Calculated properties

FeCoMn in Pnma, uniaxial [010] strain of +2%, laterally clamped by HSE12s → calculated band gap 0.00 eV
In3Ga4P3As4 in R3m by PET-OMat-S (machine-learned potential) → volume 25.0 Å^3/atom
WCu8 in I4/mmm by PET-OMat-S (machine-learned potential) → volume 12.4 Å^3/atom
Cu4O3 in I41/amd, (110) in-plane biaxial strain of -0.8% by DFT-r2SCAN → unit-cell parameter a 5.822 Å, c lattice constant 9.766 Å, density 6.064 g/cc, mean nearest-neighbour (NN) spacing 1.856 Å, minimum distance from Cu to its nearest neighbors 1.823 Å, maximum distance from Cu to its first-shell neighbors 1.981 Å [expt.: unstrained Cu4O3 (paramelaconite, I41/amd): a = 5.837, c = 9.932 Å; unstrained Cu4O3 (paramelaconite, tetragonal, I41/amd): density 6.04 g/cm³]
C3H10Cl2N2O4 in P-1 by DFT (LDA) (remark: doubtful: it includes the strain energy of another functional's geometry) → formation energy -0.38 eV atom⁻¹
Au6Si2O7 in C2/m by DFT-PBEsol → volume 14.7 Å^3/atom
Li2HgSiSe4 in I-42m by r²SCAN0 → calculated smallest direct gap 3.247 eV
TiTaMn4 in F-43m by DFT-r2SCAN (remark: doubtful) → density 9.325 g/cc, mean nearest-neighbour (NN) spacing 2.554 Å, unit-cell parameter a 6.836 Å, mean distance between the manganese site and the 6 closest atoms 2.417 Å
Mn3Sn in Fm-3m, uniaxial [001] strain of -1.5% by PET-OMat-S (machine-learned potential) (remark: not the ground state) → volume 13.7 Å^3/atom [expt.: unstrained Mn3Sn (P63/mmc): volume 15.77 Å³/atom (diffraction)]
Zn2AlNSe2 in Cmc21 by RS-DDH → calculated smallest direct gap 2.864 eV
L10 NiPt by WC → density of states N(E) averaged over approximately E_F ± 0.2 eV 1.597 states/eV per atom, Fermi velocity averaged over the Fermi surface 3.060 10⁵ m/s, spin polarization P close to the Fermi level -34.24 %, highest spin magnetic moment among all atomic sites 0.629 μ_B [expt.: Ni0.5Pt0.5 (alloy, Fm-3m): ordered moment 0.28 μB (for Ni, magnetic diffuse neutron scattering)]
NbSnTe4 in C2/m by r²SCAN+D3(BJ) → calculated band gap 0.00 eV
Mn4Co5 in I4/mmm by r²SCAN+rVV10 → volume 12.0 Å^3/atom
K2CdTiO4 in I-4, [001], [110] shear strain component = +3.38% by r²SCAN+D3(BJ)-ATM → electron effective mass 0.71 m0
ordered Ge0.5Sn0.5NbC in I-4m2 by PET-MAD-S 1.6 (machine-learned potential) (remark: doubtful: it relaxed to a cell whose proportions differ from the given one's by over 8%) → softest optical mode frequency at q = 0 (negative if unstable) -33.32 cm^-1
SrMgZnF6 in P312, (0001) in-plane biaxial strain of -0.5% by DFT-HSE06 → calculated band gap 7.76 eV
InFeGaF6 in C2, up-up-down-down antiferromagnetic order by DFT-PBEsol → mean nearest-neighbour (NN) spacing 2.018 Å
NbPt3 in Pmmn, -0.5% biaxial strain in the (100) plane by DFT-r2SCAN → unit-cell parameter a 4.610 Å, lattice parameter b 5.544 Å, c lattice constant 4.874 Å, density 18.08 g/cc, mean nearest-neighbour (NN) spacing 2.772 Å, minimum distance from Pt to its nearest neighbors 2.771 Å [expt.: NbPt3 (Pmmn): a = 4.564, b = 5.534 Å (cell quoted from ICSD 645212, on the paper's own axes)]
Y4Al3N7 in R3m by DFT-PBEsol → calculated band gap 0.18 eV
Cd2Pb3SnS6 in P3m1, using the Mg2Pb3SnS6 cell parameters by DFT-HSE06 → calculated band gap 0.48 eV
rhenium trioxide (ReO3) in P6/mmm by DFT-PBEsol (remark: without LO-TO splitting) → ω_max(Γ) 863 cm^-1
stannite-type Cu2CdSiTe4 by mBJ → calculated band gap 0.96 eV
Ga2Al6N4Sb3As in Cm by DFT-r2SCAN → volume 18.3 Å^3/atom
AuSn2Bi in P21/m by DFT-PBEsol → volume 24.9 Å^3/atom